corundum-type Tl₂O₃ by DFT-LDA (remark: without LO-TO splitting) -> ω_max(Γ) 523 cm-1
Ba3Sn2TiO9 [P4/mmm] by DFT (r2SCAN) -> cell volume per atom 13.7 Å³/atom
MgTiO₃ [#160] by DFT (PBEsol) (remark: without LO-TO splitting) -> ω_max(Γ) 719 cm-1; vs experiment: MgTiO3 (R-3): highest zone-centre phonon 714 cm⁻¹ (powder, 293 K, Raman spectroscopy)
4H-Ge, (0001)-plane biaxial strain: +1% by PET-OMAD-S (machine-learned potential) -> cell volume per atom 23.1 Å³/atom; vs experiment: unstrained Ge (Fd-3m): volume 22.63 Å³/atom (298 K, diffraction)
ordered W₀.₅Mo₀.₅S₁.₅Te₀.₅ [#44], (010)-plane biaxial strain: -2.25% by PBE+D3(BJ) -> lattice constant a 3.162 angstrom, unit-cell edge length b 25.90 angstrom, c lattice constant 5.433 angstrom, crystallographic density Dx 7.517 g/cm3, average nearest-neighbor distance 2.442 angstrom, shortest Mo nearest-neighbour distance 2.390 angstrom
Ta₂Zr₄CN₅ [#156], fixed Ta₂Mo₄CN₅ cell by DFT (PBE) -> DOS near EF (about ±0.4 eV) 0.440 states/eV per atom
Na₂MnVF₇ [#74] by PBE+U -> ΔHf -3.09 eV per atom
Ni4AgCuSn2 [R-3m] by DFT (PBE) -> ΔHf -0.09 eV per atom